First-principles data

Compound & Symmetry & Case & experiment & Functional & Remark & Result \\
\hline
ε-FeSi & P2_13 & neutral missing Si atom (v_Si), 32-atom cell & - & DFT-PBE & - & mean outward relaxation of the nearest neighbours around the defect -0.035 Å; largest host-atom relaxation distance 0.092 Å \\
AlBN2 & P-4m2 & neutral Al vacancy, 64-atom cell, from the pure elements & - & TPSS & doubtful: it includes the strain energy of another functional's geometry & defect formation energy 6.89 eV \\
SnTaVS6 & P312 & 2D sheet, 2 layers & - & PBE+D3(BJ) & doubtful: the cells may differ in a second way, such as a distortion that only some of them made, so their differences needn't come from the stated change & average distance from each atom to its closest neighbor 2.396 Å; out-of-plane distance between the outermost atoms 8.392 Å \\
Ba4FeNiO8 & Pc & - & - & DFT-PBE & - & unit-cell parameter a 6.121 Å; length of lattice vector b 7.709 Å; unit-cell parameter c 11.52 Å \\
ZrTiSi2 & Pmn2_1 & - & - & DFT-PBE & - & density of states within about 0.2 eV of the Fermi energy 0.299 states/eV per atom \\
Ta2O5 & Cmmm & substitutional N impurity at the O site (N_O) (site 2 of 3), 20% N & - & DFT-PBEsol & doubtful: the moment doesn't fit the electron count, so bands are partly filled on this k-mesh & M_tot per cell 0.806 μB; maximum site-projected spin moment 0.469 μB \\
Fe2Co & - & (001) film, about 12 Å thick ({110} on the underlying cubic axes), with Ru for the outermost Fe & - & PW91 & - & total magnetic moment per atom 1.51 μ_B/atom \\
Al2PAs & P3m1 & substitutional Cd impurity at the Al site (Cd_Al) (site 4 of 6), 1 in 24 & - & DFT (LDA) & doubtful: the moment doesn't fit the electron count, so bands are partly filled on this k-mesh & M_tot per cell 0.526 μB; maximum site-projected spin moment 0.043 μB \\
CsRb3Au4 & Im-3m & - & - & DFT-r2SCAN & - & direction-averaged hole mass m_h (harmonic mean) 0.192 m₀; CsAu–RbAu mixing energy (Pm-3m endmembers as reference) 6.195 meV atom⁻¹ \\
Mg4ZrSnO8 & P2/m & - & - & SCAN & - & computed widest gap in the density of states around E_F 4.198 eV; computed energy of the lowest unoccupied state relative to the highest occupied state 4.198 eV \\
Pb2HfZrO6 & R3m & - & - & DFT-PBE & - & Hill shear modulus 56.53 GPa; Young's modulus E in the Hill approximation 147.2 GPa; c11 228.6 GPa; c12 95.36 GPa; c13 74.58 GPa; c33 182.0 GPa \\
In5GaAs6 & Pm & - & - & MACE-MPA-0+D3(BJ) (machine-learned potential) & - & E_form -0.19 eV per atom \\
C & - & substitutional Ge impurity (Ge_C) in a sheet, 1 in 32 & - & r2SCAN+D3(BJ) & - & computed widest gap in the density of states around E_F 0.455 eV; computed energy of the lowest unoccupied state relative to the highest occupied state 0.455 eV \\
CuBiOTe & P4/nmm & - & - & PBE+D3(BJ) & - & density of states within about 0.4 eV of the Fermi energy 0.144 states/eV per atom \\
YLiSi & P-62m & - & - & PET-OMAD-S (machine-learned potential) & - & cell volume per atom 19.4 Å³/atom \\
(101) Bi2O2Se surface & I4/mmm & 3.7 Å film & - & PBE+D3(BJ) & - & electron affinity χ 3.31 eV \\
Bi2TaSbO8 & Immm & - & - & DFT-PBE & doubtful: the cell and its end members may not have kept one structure & BiSbO4–BiTaO4 mixing energy (Cmmm endmembers as reference) 17.17 meV atom⁻¹ \\
GeSiC2 & P-6m2 & substitutional Bi impurity at the Ge site (Bi_Ge), 1 in 9 & - & r2SCAN+D3(BJ) & - & unit-cell parameter a 3.150 Å; unit-cell parameter c 7.444 Å; average bond length at the dopant site (3 nearest neighbors) 2.137 Å; volume change per atom 6.550 % \\
Mg2Zn3S5 & Cm & substitutional As impurity at the S site (As_S) (site 1 of 5), 1 in 15 & - & DFT-PBEsol & - & M_tot per cell 1 μB; maximum site-projected spin moment 0.257 μB \\
Ba3HfTi2O9 & P-3m1 & - & - & DFT-PBE & - & unit-cell parameter a 5.764 Å; unit-cell parameter c 7.067 Å; density 6.779 g/cm^3; average distance from each atom to its closest neighbor 2.180 Å; mean nearest-neighbour (NN) distance of barium for a coordination number of 12 2.884 Å \\
Hf2Ta3 & C2/m & - & - & DFT-PBE & - & computed E_g 0.00 eV \\
(11-20) LiCoO2 surface & P6_3mc & 4.3 Å film & - & DFT-PBE & - & computed E_g 0.00 eV \\
L10 NiFe & P4/mmm & (110) surface, 8.7 Å film & - & DFT-PBEsol & doubtful & spin polarization near E_F -53.21 % \\
tiemannite (HgSe) & - & - & volume = 28.07 Å³/atom (diffraction) & PET-MAD-S 1.6 (machine-learned potential) & - & cell volume per atom 29.8 Å³/atom \\